Computed values

Task: estimate the PBE+D3(BJ) result for the Nb_Hf defect in HfTaS3Se in P3m1 (1 of 4 replaced).
Answer: N(E) within ~0.4 eV of E$_{F}$ 0.393 states/eV per atom

Q: What does PBE give for AlMo in P2/m?
A: The N(E) within ~0.4 eV of E$_{F}$ is 0.629 states/eV per atom.

Task: estimate the r²SCAN result for $\mathrm{C_{N}}$ (next to 4 In and 2 Y) in YIn$_{3}$N$_{4}$ in Pm-3m (site fraction 1/16).
Answer: N(E) within ~0.4 eV of E$_{F}$ 0.243 states/eV per atom

Q: What does LDA give for $\mathrm{Pt_{Co}}$ in B2 cobalt monosilicide (6.25% Pt substitution)?
A: The N(E) within ~0.4 eV of E$_{F}$ is 0.817 states/eV per atom, the DOS spin polarization near E$_{F}$ is -11.12 %, the net spin magnetisation per cell is 2.432 Bohr magnetons and the maximum local spin moment is 0.209 Bohr magnetons.

Q: What does PBE give for aluminum in I4/mmm?
A: The N(E) within ~0.4 eV of E$_{F}$ is 0.396 states/eV per atom, the direction-averaged Drude plasma frequency is 12.40 eV, the basal-plane Drude plasma energy ħω_p is 12.35 eV, the bare c-axis plasma frequency ω$_{p}$,c is 12.50 eV, the ρ$_{0λ}$ averaged over transport directions is 5.080 10⁻¹⁶ Ω m² and the ρλ perpendicular to the c-axis is 5.105 10⁻¹⁶ Ω m².
Experimentally, Al (Fm-3m) has a plasma energy of 14.9 eV, a plasma energy of 15 eV, a plasma energy of 14.98 eV and a product of resistivity and mean free path of 7.6 10⁻¹⁶ Ω m² (single crystal, by Fuchs' model, residual resistivity against thickness).

Task: estimate the vdW-DF-cx result for Zr$_{3}$C$_{2}$ in R-3c.
Answer: N(E) within ~0.4 eV of E$_{F}$ 0.623 states/eV per atom

Task: estimate the LDA result for a 2D form of tantalum(IV) sulfide.
Answer: N(E) within ~0.4 eV of E$_{F}$ 0.440 states/eV per atom

Task: estimate the MS2 result for $\mathrm{Bi_{Sb}}$ in nisbite (nickel diantimonide) (site fraction 1/16).
Answer: N(E) within ~0.4 eV of E$_{F}$ 0.439 states/eV per atom

Task: estimate the r²SCAN result for $\mathrm{Ge_{Si}}$ in MoSiAs in P4/nmm (site fraction 1/8).
Answer: N(E) within ~0.4 eV of E$_{F}$ 0.496 states/eV per atom

Q: What does PBE+D3(BJ) give for $\mathrm{Pb_{Sb}}$ in SbI$_{4}$ in Imma (site fraction 1/6)?
A: The N(E) within ~0.4 eV of E$_{F}$ is 0.652 states/eV per atom.

Task: estimate the rev-vdW-DF2 result for $\mathrm{Sb_{Bi}}$ in Laves phase CsBi$_{2}$ (site fraction 1/16) (remark: doubtful).
Answer: N(E) within ~0.4 eV of E$_{F}$ 0.357 states/eV per atom

Q: What does PBE+D3(BJ) give for HfTiSSe3 in P3m1?
A: The N(E) within ~0.4 eV of E$_{F}$ is 0.237 states/eV per atom.

Task: estimate the PBEsol result for neutral $\mathrm{V_{Ni}}$ (next to 2 Co, 2 Fe and 8 Ni) in FeCoNi$_{6}$ in P4/mmm (supercell of 32 atoms).
Answer: N(E) within ~0.4 eV of E$_{F}$ 1.151 states/eV per atom, DOS spin polarization near E$_{F}$ -66.83 %, net spin magnetisation per cell 33.45 Bohr magnetons and maximum local spin moment 2.846 Bohr magnetons

Task: estimate the PBE+D3(BJ) result for $\mathrm{P_{C}}$ (site 5 of 7) in Sn$_{2}$Si$_{6}$C$_{7}$Ge in P3m1 (14.3% P substitution) (remark: doubtful).
Answer: N(E) within ~0.4 eV of E$_{F}$ 0.204 states/eV per atom

Q: What does rSCAN give for a neutral Re vacancy in Na2Re2AsP in P4mm (under +3% of biaxial strain in the (001) plane, 24-atom cell)?
A: The N(E) within ~0.4 eV of E$_{F}$ is 0.491 states/eV per atom.

Q: What does LDA give for NaAg$_{2}$ in Fd-3m?
A: The N(E) within ~0.4 eV of E$_{F}$ is 0.274 states/eV per atom.